First-principles data

BaFe(PO4)2 (C2/m)
functional: r2SCAN+U
remark: the magnetic order is undecided
maximum on-site magnetic moment: 3.77 μB
magnetic polarization J: 0.29 T
unsigned degree of spin polarisation at E$_F$: 92 %
lowest energy among non-FM spin configurations, referenced to FM: 2 meV per magnetic atom

strontium azide (Sr(N$_3$)$_2$) (#97)
functional: an optimally tuned hybrid with spin-orbit coupling
calculated E$_g$: 6.96 eV

SrZnTl (P63/mmc)
functional: r²SCAN
V/N: 27.6 Å3/atom

calcium copper silicide (CaCuSi) (#194)
functional: PBE
net spin moment: 0.00 Bohr magnetons per atom

Lu2CuO4 (I4/mmm), kelvin: 600
functional: PBEsol+DMFT at 600 K, paramagnetic
long-lived local magnetic moment (DMFT): 0.3 μB
largest equal-time local moment along one axis in DMFT: 0.82 μB

Na$_5$(C$_2$)(CN)(CN$_2$) (#44)
functional: r²SCAN
net spin moment: 0.00 Bohr magnetons per atom

barium calcium manganese oxide (BaCaMn$_2$O$_6$) (#20)
functional: PBEsol
V/N: 11.6 Å3/atom

iron mononitride (FeN) (#221)
functional: r²SCAN
ρ: 6.31 g/cc
decomposition energy ΔE$_d$ (compound minus competing phases): 471 meV/atom
cohesive energy per atom: 4.40 eV/atom
Fermi-level density of states: 0.52 per eV per atom

Mo$_3$Ni$_6$Cu intermetallic (#47)
functional: PBE
V/N: 12.3 Å3/atom

B$_2$PN (#122)
functional: r2SCANh
net spin moment: 0.00 Bohr magnetons per atom

iron borate (FeBO$_3$) (#62), compare: structure
functional: RPBE
GGA-RPBE atomic volume: 9.79 Å3/atom
ΔE$_f$ (RPBE): -1.629 eV/atom
maximum atomic moment m$_{max}$ at the RPBE level: 3.75 μB
experiment: FeBO3 (R-3c): volume = 8.95 Å³/atom (diffraction)

double perovskite NaBa$_2$IO$_6$
functional: PBEsol, quasi-harmonic to first order
average linear thermal expansion coefficient at 300 K (PBEsol): 21.2 ×10⁻⁶ K⁻¹
Grüneisen γ (PBEsol, 300 K): 2.26
isochoric thermal pressure coefficient at 300 K calculated with the PBEsol functional: 5.24 MPa/K

orthorhombic perovskite YbVO$_3$
functional: r2SCAN+U
calculated E$_g$: 0.00 eV

calcium copper zinc phosphide (Ca$_2$CuZn$_2$P$_3$) (#194)
functional: PBE
formation energy from the elements: -0.79 eV/atom

Li2FeCl5 (C2/c)
functional: r2SCAN+U
ρ: 2.54 g/cc
decomposition energy ΔE$_d$ (compound minus competing phases): 25 meV/atom

Pb3Cd4Te2I10 (P-3m1)
functional: r2SCAN+rVV10
ρ: 6.19 g/cc
decomposition energy ΔE$_d$ (compound minus competing phases): 31 meV/atom
cohesive energy per atom: 2.45 eV/atom

lutetium bismuth oxide (LuBiO$_3$) (#33)
functional: r²SCAN
formation energy from the elements: -2.54 eV/atom

cerium rhodium arsenide (CeRh$_5$As$_3$) (#63)
functional: PBE
V/N: 17.4 Å3/atom

Mn2RuAl2 (I4/mmm)
functional: r²SCAN
formation energy from the elements: -0.45 eV/atom

barium strontium manganese phosphide (BaSrMn$_4$P$_4$) (#123), transition: Néel
functional: PBE+U linear response, Monte Carlo
Néel temperature from linear-response theory: 442 K

K$_2$Ga$_3$ intermetallic (#139)
functional: r²SCAN
G-modulus: 20 GPa
E: 49 GPa

Cs$_2$KBi intermetallic (#194)
functional: r2SCAN+rVV10
G-modulus: 6 GPa
E: 15 GPa

sodium zinc phosphide (NaZnP) (#129)
functional: LAK
formation energy from the elements: -0.55 eV/atom

Mo$_7$B$_2$C$_3$ (#12)
functional: r²SCAN
net spin moment: 0.00 Bohr magnetons per atom

Bi$_2$TeSe (#156)
functional: r2SCAN+rVV10
calculated E$_g$: 0.00 eV

Tl$_2$TeCl$_6$ (#225)
functional: PBE
ρ: 4.43 g/cc
decomposition energy ΔE$_d$ (compound minus competing phases): 16 meV/atom
cohesive energy per atom: 2.53 eV/atom

gold(III) oxide (Au$_2$O$_3$) (#43)
functional: r2SCAN+rVV10
ρ: 11.32 g/cc
decomposition energy ΔE$_d$ (compound minus competing phases): -64 meV/atom
cohesive energy per atom: 3.41 eV/atom
experiment: density = 11.33 g/cm³

ThOF2 (Pnma)
functional: r2SCANh
calculated minimum direct energy gap: 6.57 eV
ρ: 8.53 g/cc
experiment: ThOF2 (phase not stated): density = 9.1 g/cm³

P$_4$S$_6$Br$_2$ (#1)
functional: r2SCAN+rVV10
V/N: 28.2 Å3/atom

LiCuP$_2$O$_6$ (#15)
functional: r²SCAN
V/N: 11.0 Å3/atom

magnesium chromium tungsten oxide (Mg$_2$CrWO$_6$) (#146)
functional: PBE
calculated E$_g$: 0.00 eV

barium zirconium sulfide (BaZrS$_3$) (#36)
functional: r²SCAN
ρ: 4.13 g/cc
decomposition energy ΔE$_d$ (compound minus competing phases): 77 meV/atom
cohesive energy per atom: 5.37 eV/atom